{"compound": "GaAgSeS", "space_group": "Pmm2, no. 25", "system": "3 + 3 superlattice", "method": "r2SCAN", "energy of formation [eV/atom]": -0.6}
{"compound": "MoWAl10", "space_group": "P321", "system": "2 + 2 superlattice", "method": "AM05", "density of states within about 0.4 eV of the Fermi level [states/eV per atom]": 0.191}
{"compound": "Sc-Ti-Ni compound Sc3TiNi2", "space_group": "P4/mmm, no. 123", "method": "HSE06", "volume [Å³/atom]": 17}
{"compound": "MgCaGeSiN4", "space_group": "I-4, no. 82", "system": "1 + 1 superlattice", "method": "HSE06+BSE", "refractive index at 589 nm with excitons": 2.344}
{"compound": "niobium diselenide (NbSe2)", "space_group": "R3m, no. 160", "method": "r2SCAN+D3(BJ)", "volume [Å³/atom]": 22, "experiment": "NbSe2 (P-6m2): volume 21.56 Å³/atom (diffraction)"}
{"compound": "CdMgTeSe", "space_group": "P4/mmm, no. 123", "system": "3 + 3 superlattice", "method": "HSE06", "calculated band gap [eV]": 0.0}
{"compound": "V-Al-Ga compound V6AlGa", "space_group": "Pm-3, no. 200", "system": "1 + 1 superlattice", "method": "PBEsol", "calculated band gap [eV]": 0.0}
{"compound": "anti-CdI2-type tantalum hemicarbide", "method": "r2SCAN", "density of states within about 0.4 eV of the Fermi level [states/eV per atom]": 0.246, "shear modulus (Hill average) [GPa]": 150.5, "Young's modulus (Hill average) [GPa]": 381.4, "elastic constant C11 [GPa]": 495.6, "elastic constant C12 [GPa]": 172.6, "elastic constant C13 [GPa]": 147.9}
{"compound": "AuIn4Sb (gold indium antimonide)", "space_group": "R-3m, no. 166", "method": "PBEsol", "volume [Å³/atom]": 27}
{"compound": "Sn4SPoTe2", "space_group": "Fmm2, no. 42", "method": "PET-MAD-S 1.6 (machine-learned potential)", "highest zone-centre vibration of the computed cell [cm⁻¹]": 210.5}
{"compound": "Pd2IrFeLa2Sb4", "space_group": "P4mm, no. 99", "system": "1 + 1 superlattice", "method": "mTASK", "density of states within about 0.4 eV of the Fermi level [states/eV per atom]": 0.517}
{"compound": "β-divanadium nitride", "space_group": "P-31m, no. 162", "method": "r2SCAN", "energy of formation [eV/atom]": -1.1, "experiment": "formation enthalpy -264.5 kJ/mol, or -0.9138 eV/atom (298 K)"}